formula, space group, system, theory, remark, net magnetization [μ_B/atom], measured
SrV2, P4332, -, PBE, not the ground state, 0.4, -
Ni₂CoPtB₂, No. 42, in the FeCoNi₂B₂ lattice, WC, -, 0.1, -
Cu₄CdMnSi₂Se₈, No. 6, -, HSE06, -, 0.3, -
NiNd₂O₄, No. 139, "(110) biaxial strain, ε = +2%", HSE06, -, 0.9, -
MnRbTe₂, No. 119, "+3% equibiaxial strain in (001), other strain components zero", LDA, -, 1.0, -
V₂SSe₃, No. 156, "+2% equibiaxial strain in (0001), other strain components zero", r2SCAN+rVV10, -, 0.3, -
Sr2Mn2ZnSn3, I4mm, -, PBEsol, -, 0.7, -
VSn2S4Se2, P3m1, -, PBEsol, -, 0.1, -
InFeCo₂, No. 123, -, r²SCAN, -, 1.4, -
CoFeSi, No. 164, "(0001) biaxial strain, ε = -1.2%", PBE, -, 0.9, -
Ru₂SrBaO₆, No. 44, -, PBEsol, -, 0.3, -
MnV₃P₄O₁₆, No. 6, -, r²SCAN, -, 0.4, -
elpasolite FeNaK₂F₆, -, in the Rb₂NaFeF₆ lattice, r²SCAN, -, 0.5, -
monoclinic WNiO₄, -, FM, B3LYP, -, 0.3, -
NiO, No. 123, in the SnO lattice, vdW-DF-C09, -, 0.6, -
CuIrMn₂, No. 12, -, r2SCAN+rVV10, -, 0.0, -
CrCuS₂, No. 160, "(0001) biaxial strain, ε = +2%", LAK, -, 0.8, -
Sn₂Co₃Mn₃, No. 38, "(001) biaxial strain, ε = -2%", PBEsol, -, 1.3, -
FeCo, No. 221, -, WC, -, 2.2, saturation moment per atom = 2.4 μB (nearly complete atomic order)
VHfO₄, No. 14, uniaxial strain ε = +1.6% along [010], PBEsol, -, 0.2, -
MnGe, P213, -, r²SCAN, -, 1.1, "saturation moment per atom = 1 μB (cubic B20 (FeSi type), ceramic, high-field magnetisation)"
AlMn₆Si, No. 200, -, LDA, doubtful, 0.3, -
Mn6InGaC2, P4/mmm, -, r²SCAN, -, 1.7, -
VTaTe₈, No. 89, "(110) biaxial strain, ε = +3.6%", SCAN, -, 0.1, -